Cd3Mg3S2Se4 (space group P3m1), -1% uniaxial strain along [11-20] by GGA-PBEsol → CBM effective mass 0.15 m₀
FeAlSi (space group C2/m) by r²SCAN → average DOS within approximately ±0.2 eV of the Fermi level 0.717 states/eV per atom
tetragonal Al₆Ni₄RuIr (space group I4mm) by LDA (remark: doubtful: it includes the strain energy of another functional's geometry) → formation energy from the elements -0.75 eV atom⁻¹
rhombohedral AlRuLa₂O₆ (space group R-3) by WC → average DOS within approximately ±0.2 eV of the Fermi level 0.462 states/eV per atom, spin polarisation in the vicinity of the Fermi level -84.64 %, maximum site-projected spin moment 0.668 μ_B
InGaS3 (space group Cmc21) by LDA → calculated band-gap energy 1.54 eV; vs measured: InGaS3 (P61): band gap 2.73 eV (imaging spectroscopic ellipsometry)
hexagonal Ni₃Hf₃Ge₂Si (space group P-62m), +3.6% biaxial strain in the (10-10) plane by GGA-PBEsol → volume 15.2 Å³ per atom
orthorhombic AuAgBa₄O₆ (space group Cmcm), at 10 GPa by r²SCAN → longest O–neighbour distance in the first coordination sphere 2.097 Å, volume change -9.891 %
triclinic Hg₃GeO₄ (space group P1), +1.5% biaxial strain in the (100) plane, other dimensions held by r2SCAN+D3(BJ) → CBM effective mass 0.58 m₀
tetragonal Al₈W (space group I4/mmm) by LDA → average DOS within approximately ±0.2 eV of the Fermi level 0.482 states/eV per atom
Ni4ZnGaN2 (space group P-6m2) by PET-OMat-S (machine-learned potential) → bulk elastic modulus 151 GPa
tetragonal AuLiSr₂O₄ (space group P4/mmm) by GGA-PBEsol (remark: doubtful: two programs disagree under PBEsol) → hole eff. mass (directional harmonic avg.) 1.270 m₀
rhombohedral Sc₂SbSe (space group R-3m), -1.2% biaxial strain in the (11-20) plane by r²SCAN → lattice parameter a 3.975 Å, lattice constant c 19.53 Å, calculated density 5.364 g/cm^3, mean nearest-neighbor separation 2.776 Å, shortest center-to-vertex distance in the Se coordination polyhedron 2.748 Å, longest Se–neighbour distance in the first coordination sphere 2.784 Å
monoclinic Hf₂CN (space group C2/m) by r²SCAN → volume 12.0 Å³ per atom
trigonal Ni₂PtFe₃ (space group P3m1), on the lattice of Ru3PtNi2 by MS-PBEl → average DOS within approximately ±0.2 eV of the Fermi level 1.011 states/eV per atom, spin polarisation in the vicinity of the Fermi level -67.63 %, maximum site-projected spin moment 2.935 μ_B
LuScH2Br4 (space group P-6) by rev-vdW-DF2 → formation energy from the elements -1.61 eV atom⁻¹
La4Zn4Al3In (space group Pm), -2.25% uniaxial strain along [100] by HSE06 → volume 23.7 Å³ per atom